How well do first-principles methods describe C20H19ClN2O (P1)?

Volume
- calculated, r2SCAN+rVV10: 9.35 Å³/atom
- experiment: 10.03 Å³/atom (296 K, diffraction)